Simulation summary

r²SCAN predicts that a (103) slab of La9Pt26B10 in I4/mmm has a work function of 3.85 eV. r2SCAN+rVV10 predicts that Ba2AgAsS in P63/mmc has a bulk modulus of 51 GPa. SCAN gives a H interstitial in InAl3O6 in R3 (remark: in a cell of 20 atoms, may include the filling of a band) a binding energy of one added H atom of -2.53 eV. r2SCAN+rVV10 predicts that MgCdGe2P4 in I-4 has a calculated least direct gap of 1.74 eV. r²SCAN gives CsSc4FeOsTe2 in Pmm2 a surface energy of the lowest termination of the easiest face of 0.27 J/m². r²SCAN gives a (01-12) slab of Ag8HfNb7O24 in R3 a surface energy of 0.96 J/m². PBEsol predicts that ScNb3O6 in P63/mcm has a net moment of 0.00 μB per atom. r²SCAN predicts that ScHf2PtGeSi in Cmcm has a shear modulus of 64 GPa and a Young's modulus of 167 GPa. r2SCANh predicts that FeCr7N16 in P-6m2 has a calculated band gap of 0.78 eV. r²SCAN predicts that BaYGe in Pnma has a density of 5.24 g/cm³, an energy above competing phases of 102 meV/atom, a cohesive energy of 3.99 eV/atom and a states at Fermi level of 0.27 per eV per atom. HSE06 predicts that Gd2SiO5 in P21/c has a calculated band gap of 6.52 eV. In experiments on it, the band gap is 5.95 eV. r2SCAN+rVV10 gives SrGe3 in R-3m a calculated band gap of 0.00 eV. When SrGe3 (I4/mmm) is measured, the band gap is 0 eV (a metal, no gap). r²SCAN predicts that BeB6C in C2/m has an energy of formation of -0.19 eV per atom. derived from HSE06, and from the study of self-trapping (r2SCAN, with the carrier's self-interaction removed), with any spin-orbit correction predicts that Cs2AgAlF6 in Fm-3m has a calculated band gap, with any spin-orbit shift, less the depth of the self-trapped hole's level of 1.68 eV. r²SCAN gives the (0001) surface of TaRu3 in P-6m2 an adsorption energy of whole H2O in r2SCAN of -0.51 eV. r²SCAN predicts that a (20-21) slab of SmPd2Al3 in P6/mmm has a surface energy of 1.58 J/m².